{"formula": "CsAlTe2", "sg": "C2/c", "xc": "BLYP", "mean electron mass [electron masses]": 0.62}
{"formula": "MgHgZn2Se3S", "sg": "#8", "xc": "OFR2", "volume [Å³ per atom]": 23.9}
{"formula": "Nb5Mo4Al", "sg": "#123", "xc": "r2SCAN-L", "computed band gap [eV]": 0.00}
{"formula": "ordered Sn0.3125Ge0.5625Si0.125", "sg": "#8", "case": "neutral Ge vacancy defect (site 7 of 9), pure-element reservoirs, 48-atom supercell", "xc": "GGA-PBEsol", "defect formation energy [eV]": 2.25}
{"formula": "La3PtTe2", "sg": "#139", "case": "(100) facet, 4.5 Å thin film", "xc": "GGA-PBEsol", "surface energy [J/m²]": 0.83}
{"formula": "Si2PN", "sg": "P2/m", "xc": "HSE", "computed band gap [eV]": 0.81}
{"formula": "CrGe2F6", "sg": "#2", "case": "two-dimensional structure, 2 monolayers", "xc": "LDA+U", "ionization potential [eV]": 5.23}
{"formula": "SbTeBr", "sg": "#12", "case": "Bi substituting for Te, sublattice concentration 1/12", "xc": "EV93", "remark": "doubtful: the moment doesn't fit the electron count, so bands are partly filled on this k-mesh", "net spin moment of the cell [μB]": 0.662, "largest spin moment on one atom [μB]": 0.101}
{"formula": "Sb6SSe3Te5", "sg": "Cm", "case": "sheet, 2 layers", "xc": "r2SCAN+D4", "remark": "doubtful", "ionization potential [eV]": 5.01}
{"formula": "La2Au3AgAl4", "sg": "#115", "case": "neutral Au vacancy defect (5-fold site), 30-atom host supercell", "xc": "r²SCAN", "mean outward shift of the defect site's first shell of neighbours [Å]": -0.036, "largest shift of a host atom [Å]": 0.068}
{"formula": "D019 Ti3In", "sg": "#194", "case": "Cd substituting for Ti, sublattice concentration 1/18", "xc": "r²SCAN", "density of states within about 0.4 eV of the Fermi level [states/eV per atom]": 1.124}
{"formula": "KCrS2", "sg": "#160", "experimental value": "KCrS2 (R-3m): ordered moment = 3.04 μB (powder, for Cr, neutron diffraction)", "xc": "B3PW91", "computed widest gap near the Fermi level [eV]": 2.710, "computed gap between filled and empty levels [eV]": 2.710, "largest spin moment on one atom [μB]": 3.073}
{"formula": "Y2Ir3PtSi4", "sg": "#115", "case": "neutral Ir vacancy defect (4-fold site), pure-element reservoirs, 30-atom supercell", "xc": "r²SCAN", "defect formation energy [eV]": 2.11}
{"formula": "NiSeO3", "sg": "#62", "case": "(100) facet, 11.7 Å thin film", "xc": "GGA-PBEsol", "remark": "not the ground state", "ionization potential [eV]": 6.24}
{"formula": "Pd2AuBi", "sg": "#225", "case": "Pb substituting for Bi, sublattice concentration 1/8", "xc": "r²SCAN", "lattice constant a [Å]": 6.628, "mean distance from the doped site to its 8 nearest neighbours [Å]": 2.870, "change in volume per atom [%]": -0.142}
{"formula": "CdTe", "case": "S substituting for Te, sublattice concentration 1/16", "experimental value": "undoped CdTe (zincblende, F-43m): band gap = 1.49 eV (298 K, direct)", "xc": "DD-r2SCANH", "computed widest gap near the Fermi level [eV]": 1.608, "computed gap between filled and empty levels [eV]": 1.608}